Simulation summary

Compound & Space group & System & Method & Remark & Result & measured \\
\hline
LuS2 & P4/nmm & - & r²SCAN & - & DOS near E$_F$ (about ±0.2 eV) 0.122 states/eV per atom & - \\
In$_2$Ca & P6$_3$/mmc & -1.2% biaxial strain in the (0001) plane & GGA-PBEsol & - & DOS near E$_F$ (about ±0.2 eV) 0.149 states/eV per atom; elastic strain energy 3.394 meV/atom; mean biaxial stress (tension positive) -1.578 GPa & - \\
Ti3SiGe4 & P3m1 & on the lattice of Sn3SiGe4 & GGA-PBE & - & DOS near E$_F$ (about ±0.2 eV) 0.516 states/eV per atom; spin polarization ratio near the Fermi energy 21.59 % & - \\
Ru$_2$PbSrO$_6$ & Amm2 & +0.8% biaxial strain in the (001) plane & GGA-PBE & - & DOS near E$_F$ (about ±0.2 eV) 0.537 states/eV per atom & - \\
δ-WN & - & +0.5% uniaxial strain along [1-100] & GGA-PBEsol & - & DOS near E$_F$ (about ±0.2 eV) 0.495 states/eV per atom; average electron speed at the Fermi level 7.237 10⁵ m/s; elastic strain energy 0.410 meV/atom; tension-positive uniaxial stress 2.693 GPa & - \\
Co$_2$Si & P6$_3$/mmc & at 4 GPa & GGA-PBEsol & - & DOS near E$_F$ (about ±0.2 eV) 0.864 states/eV per atom & - \\
VNbC & P3m1 & +3% biaxial strain in the (11-20) plane & r²SCAN & - & DOS near E$_F$ (about ±0.2 eV) 0.384 states/eV per atom & - \\
NiAu7 & Fm-3m & - & GGA-PBE & doubtful & DOS near E$_F$ (about ±0.2 eV) 0.382 states/eV per atom & - \\
NiZnPCl & I$\bar{4}$m2 & at 6 GPa & LDA & - & DOS near E$_F$ (about ±0.2 eV) 0.539 states/eV per atom & - \\
Si$_4$C$_3$Ge & Amm2 & +2% uniaxial strain along [001], other dimensions held & r²SCAN & - & DOS near E$_F$ (about ±0.2 eV) 0.096 states/eV per atom; elastic strain energy 4.445 meV/atom; tension-positive uniaxial stress 5.701 GPa & - \\
MnRh3B2C2 & P-6m2 & -2.4% uniaxial strain along [0001] & GGA-PBE & - & DOS near E$_F$ (about ±0.2 eV) 0.275 states/eV per atom & - \\
Ru$_2$Pt & I4/mmm & - & WC & - & DOS near E$_F$ (about ±0.2 eV) 0.905 states/eV per atom; average electron speed at the Fermi level 5.309 10⁵ m/s & - \\
Hg$_2$AsF & P$\bar{6}$m2 & - & GGA-PBE & - & DOS near E$_F$ (about ±0.2 eV) 0.279 states/eV per atom; average electron speed at the Fermi level 5.892 10⁵ m/s & - \\
GaCuNaS$_3$ & Imm2 & - & WC & - & DOS near E$_F$ (about ±0.2 eV) 0.439 states/eV per atom & - \\
Al & I4$_1$/amd & - & GGA-PBEsol & - & DOS near E$_F$ (about ±0.2 eV) 0.494 states/eV per atom; average electron speed at the Fermi level 13.81 10⁵ m/s & - \\
Ru$_4$Nb$_2$TaTi & Amm2 & at 6 GPa & GGA-PBE & - & DOS near E$_F$ (about ±0.2 eV) 0.924 states/eV per atom & - \\
Sn$_2$Cu$_3$In$_3$ & Pmm2 & - & GGA-PBEsol & - & DOS near E$_F$ (about ±0.2 eV) 0.376 states/eV per atom & - \\
CaZn2 & P6/mmm & +2% biaxial strain in the (0001) plane & r²SCAN & - & DOS near E$_F$ (about ±0.2 eV) 0.605 states/eV per atom; average electron speed at the Fermi level 5.926 10⁵ m/s; mean biaxial stress (tension positive) 1.196 GPa & - \\
L12-ordered PtFe$_3$ & - & - & TPSS & - & DOS near E$_F$ (about ±0.2 eV) 1.056 states/eV per atom; spin polarization ratio near the Fermi energy -50.59 %; maximum site-projected spin moment 2.637 Bohr magnetons & ordered moment = 2.7 μB (for Fe) \\
PbMgLi$_2$Ge$_2$ & R3m & - & GGA-PBE & - & DOS near E$_F$ (about ±0.2 eV) 0.215 states/eV per atom & - \\
CoNiCuIn & F-43m & - & LDA & doubtful & DOS near E$_F$ (about ±0.2 eV) 1.098 states/eV per atom & - \\
AlAgCd$_2$ & F$\bar{4}$3m & - & GGA-PBE & - & DOS near E$_F$ (about ±0.2 eV) 0.393 states/eV per atom; ħω_p (directional average) 8.796 eV; (ρλ)_avg over directions 7.912 10⁻¹⁶ Ω m² & - \\
AgCu2Co2 & R3m & - & LDA & - & DOS near E$_F$ (about ±0.2 eV) 1.020 states/eV per atom; spin polarization ratio near the Fermi energy -69.17 %; maximum site-projected spin moment 1.737 Bohr magnetons & - \\
FeAg$_3$ & Fm$\bar{3}$m & - & BLYP & - & DOS near E$_F$ (about ±0.2 eV) 0.784 states/eV per atom; average electron speed at the Fermi level 3.971 10⁵ m/s; spin polarization ratio near the Fermi energy -63.40 %; maximum site-projected spin moment 3.033 Bohr magnetons & - \\